{"compound": "TiSi2-type RuAl₂", "system": "uniaxial strain ε = -1.5% along [010]", "method": "GW (G0W0 from HSE06)", "calculated min. direct gap [eV]": 1.722}
{"compound": "Al4BNPAs3", "space_group": "Cm", "method": "r2SCAN+SOC", "calculated min. direct gap [eV]": 0.208}
{"compound": "PbCO2Cl", "space_group": "C2/m", "system": "+2% biaxial strain in the (010) plane", "method": "r²SCAN", "calculated min. direct gap [eV]": 3.519}
{"compound": "CdAlAsSe", "space_group": "R3m", "method": "r²SCAN", "calculated min. direct gap [eV]": 1.606}
{"compound": "Na₃Ag₂AuF₆", "space_group": "C2/m", "system": "-1.6% isotropic strain within the (001) plane", "method": "rev-vdW-DF2", "calculated min. direct gap [eV]": 1.926}
{"compound": "MgZnO₂", "space_group": "Pmmn", "system": "+1.5% isotropic strain within the (100) plane", "method": "B1WC", "calculated min. direct gap [eV]": 4.239, "measured": "MgZnO2 (alloy, P63mc): band gap 4.5 eV (film)"}
{"compound": "Li₄CaN₂", "space_group": "I4₁/amd", "method": "PBEsol+D3", "calculated min. direct gap [eV]": 1.605}
{"compound": "K2PtS2", "space_group": "Cmc21", "method": "evGW0@PBEsol", "calculated min. direct gap [eV]": 3.243}
{"compound": "HfSH₂", "space_group": "Pmn2₁", "system": "constrained to the HfSeH₂ lattice", "method": "GW (G0W0 from HSE06)", "calculated min. direct gap [eV]": 1.210}
{"compound": "ThOsH₆", "space_group": "R3̄m", "method": "HSE", "calculated min. direct gap [eV]": 3.689}
{"compound": "Pb₃Sn₃Se₂Te₄", "space_group": "C2/m", "system": "+3% isotropic strain within the (010) plane", "method": "HSE", "calculated min. direct gap [eV]": 0.579}
{"compound": "TiRuAl2", "space_group": "F-43m", "method": "MS2", "calculated min. direct gap [eV]": 0.433}
{"compound": "CdZnSe₂", "space_group": "R3m", "system": "-2% isotropic strain within the (0001) plane", "method": "HSE", "calculated min. direct gap [eV]": 1.663, "strain energy [meV per atom]": 7.167, "mean in-plane stress (negative in compression) [GPa]": -2.087, "measured": "unstrained CdZnSe2 (alloy, F-43m): band gap 2.1 eV (experimental value quoted from Adachi's 2009 compilation)"}
{"compound": "AuAlO₂", "space_group": "Pna2₁", "method": "DD-r2SCANH", "calculated min. direct gap [eV]": 4.109}
{"compound": "Tl₂ZrF₆", "space_group": "P3̄m1", "system": "pressurized to 5 GPa", "method": "HSE", "calculated min. direct gap [eV]": 6.109}
{"compound": "InAlPSb", "space_group": "R3m", "system": "on the lattice of InAlAsSb", "method": "HSE", "calculated min. direct gap [eV]": 0.198}
{"compound": "AsF₄", "space_group": "P1", "system": "pressurized to 4.5 GPa", "method": "GW (G0W0 from r2SCAN)", "calculated min. direct gap [eV]": 8.504}
{"compound": "chalcopyrite-type ZnGeP₂", "system": "+2.4% isotropic strain within the (001) plane", "method": "HSE", "calculated min. direct gap [eV]": 1.790, "measured": "unstrained ZnGeP2 (chalcopyrite, I-42d): smallest direct gap 2.34 eV (298 K, at Gamma)"}
{"compound": "Zn₄STe₃", "space_group": "Amm2", "method": "evGW0@r2SCAN", "calculated min. direct gap [eV]": 1.690}
{"compound": "GaTeH", "space_group": "P1̄", "method": "PBE0-1/3+SOC", "calculated min. direct gap [eV]": 2.923}
{"compound": "stannite CuZn₂InS₄", "method": "MN15", "calculated min. direct gap [eV]": 3.610}
{"compound": "RbMgBi", "space_group": "P4/nmm", "system": "-2.25% (110) biaxial strain, out-of-plane dimension fixed", "method": "B1WC", "calculated min. direct gap [eV]": 1.326, "strain energy [meV per atom]": 6.552, "mean in-plane stress (negative in compression) [GPa]": -1.329}
{"compound": "ScAlN2", "space_group": "Pmmn", "system": "+3% uniaxial strain along [100], other dimensions held", "method": "rSCAN", "calculated min. direct gap [eV]": 1.345}
{"compound": "Mg₂Hg₂ZnS₅", "space_group": "I4̄m2", "method": "SCAN+rVV10", "calculated min. direct gap [eV]": 1.360}